Computed values

Formula & Symmetry & Case & Functional & Remark & Result & expt. \\
\hline
Si$_2$H$_2$Cl$_4$ & P2$_1$/c, monoclinic & under an applied pressure of 2 GPa & HISS & - & calculated minimum vertical band gap 6.311 eV & - \\
anticotunnite Li$_2$O & - & - & DD-RSH-CAM & - & calculated band-gap energy 9.50 eV & Li2O (Fm-3m): band gap 8.0 eV \\
TaNbAu$_8$Ag$_2$ & P4/mmm, tetragonal & - & r²SCAN-L & doubtful: it includes the strain energy of another functional's geometry & heat of formation -0.03 eV atom⁻¹ & - \\
VRu$_2$Ga & P4$_2$/mmc, tetragonal & - & TPSS & doubtful: it includes the strain energy of another functional's geometry & heat of formation -0.45 eV atom⁻¹ & - \\
Ti$_3$VS$_3$Se$_5$ & P3m1, trigonal & uniaxial [1$\bar{1}$00] strain of +1.5% & HSE06+D3(BJ) & - & highest spin magnetic moment among all atomic sites 1.264 Bohr magnetons & - \\
FeIrPtGa & F-43m & - & HSE12s & - & calculated band-gap energy 0.00 eV & - \\
Au$_2$InBi & P4/mmm, tetragonal & uniaxial [100] strain of -1.5% & GGA-PBEsol & - & calculated band-gap energy 0.00 eV & - \\
Sc5Co4Si & P4/mmm & - & HSE & - & calculated band-gap energy 0.00 eV & - \\